Computed values

Ta (Im-3m)
functional: PET-OMAD-S (machine-learned potential)
volume: 17.7 Å³/atom
experiment: volume = 18.01 Å³/atom (diffraction)